DFT results

formula	space group	case	method	remark	result	measured
Sr9In3O2	P-3m1	neutral In vacancy (site 1 of 2), 28-atom cell	HSE06	-	mean density of states in a window of roughly ±0.4 eV centred on E_F 0.613 states/eV per atom	-
rock salt scandium mononitride	Fm-3m	substitutional Hf on the Sc site, doped with 3.7% hafnium	LAK	-	mean density of states in a window of roughly ±0.4 eV centred on E_F 0.062 states/eV per atom	-
Ca2Sc2Sb2P	I4/mmm	neutral Ca vacancy defect, calculated in a cell of 35 atoms	PBEsol	-	mean density of states in a window of roughly ±0.4 eV centred on E_F 0.518 states/eV per atom	-
Ba9In4	I4/m	-	r²SCAN	-	formation energy from the elements -0.40 eV/atom	-
SnHg3Mg4S6Te2	I4mm	-	r²SCAN	-	density 5.583 g/cm3; mean nearest-neighbour (NN) spacing 2.630 Å; lattice parameter along the a axis 5.299 Å; cell length c 26.80 Å; mean Hg–neighbor distance (4 nearest neighbors) 2.730 Å; mean Sn–neighbor distance (4 nearest neighbors) 2.974 Å	-
Si3Ge2Sn	I-4m2	(100) surface, 8.0 Å film, hydrogen-capped	MS-B86bl	-	conduction band minimum below the vacuum level 3.34 eV	-
V4AuCuC2	P-6m2	substitutional Pt on the Cu site, 1 in every 4 substituted	r2SCAN+rVV10	-	ΔE_sub -1.80 eV	-
AgAlTe2	P-4m2	-	PET-OMat-S+D3(BJ) (machine-learned potential)	-	V/N 30.1 A^3/atom	AgAlTe2 (I-42d): volume 29.31 Å³/atom (diffraction)
Ti4CrGa3	I4/mmm	-	PBEsol	-	V/N 14.7 A^3/atom	-
TaIrCo	P63/mmc	substitutional Nb on the Ta site, doped with 8.33% niobium	LDA	-	mean density of states in a window of roughly ±0.4 eV centred on E_F 0.682 states/eV per atom	-
Mg2CoAl3	P63/mmc	neutral Al vacancy defect, 36-site supercell, all Δμ = 0 relative to the elemental phases	PBEsol	-	formation enthalpy 1.17 eV	-
SrSnF6 (001)	Fm-3m	17.5 Å thick layer	SCAN+rVV10	-	conduction band minimum below the vacuum level 3.63 eV	-
Pt2B	Fddd	-	r²SCAN	-	V/N 13.1 A^3/atom	-
Hf2Co6B (111)	Fm-3m	8.6 Å thick layer	PBEsol	-	magnetic moment 0.38 μB per atom	-
Cd3Zn2TeSe4	Cm	-	WC	-	mixing energy relative to Cd3Zn2Se5 and Cd3Zn2Te5 in the Cm structure 7.476 meV/atom	-
Ca2Al3	Fdd2	-	r²SCAN	-	mean density of states in a window of roughly ±0.2 eV centred on E_F 0.458 states/eV per atom	-
Ga5N3As2	C2	-	HSE06	-	V/N 15.1 A^3/atom	-
B19 WIr (110)	Pmma	8.2 Å thick layer	vdW-DF-C09	-	mean density of states in a window of roughly ±0.2 eV centred on E_F 0.850 states/eV per atom	-
La3AuZn2 (110)	P4/mmm	7.9 Å thick layer	HISS	-	WF 3.12 eV	-
Y4N2SSe2	C2/m	-	LDA	doubtful: it includes the strain energy of another functional's geometry	formation energy from the elements -2.24 eV/atom	-
MgCd2Zn3Te6	Pm	neutral Te vacancy (site 4 of 6), 24-atom cell, from the pure elements	r²SCAN	-	formation enthalpy 2.83 eV	-
silicon diselenide (SiSe2)	P-4m2	atomically thin sheet, 3 layers thick	HSE06+D3	-	energy of cleavage 0.20 J m-2	-
K3CrH6	Fm-3m	(110) surface, 8.9 Å film	r2SCAN+rVV10	-	ionization potential (IP) 4.08 eV	-
InGaPSb	P-4m2	substitutional Si on the Sb site (next to 4 Ga), 1 in every 8 substituted	r²SCAN	-	lattice parameter along the a axis 4.195 Å; cell length c 12.14 Å; mean distance between the dopant and its 4 nearest neighbours 2.408 Å; relative change in volume per atom -1.855 %	-